First-principles data

formula	space group	case	experiment	method	remark	result
orthorhombic Al3Cu2Hf2NiSc(010) surface	No. 38	5.6 Å film	-	r²SCAN+rVV10	doubtful: it includes the strain energy of another functional's geometry	surface energy 2.50 J/m2
tetragonal Al3Ti	No. 139	-	-	r2SCAN meta-GGA	-	density of states within about 0.4 eV of the Fermi level 0.356 states/eV per atom
orthorhombic HfS4Sn	No. 74	-	-	r2SCAN meta-GGA	-	energy of formation -1.10 eV/atom
tetragonal CdSe(001) surface	No. 136	6.5 Å film	CdSe (P63mc): electron affinity = 4.87 eV (photoemission ionisation energy minus band gap)	r2SCAN meta-GGA	-	electron affinity 3.98 eV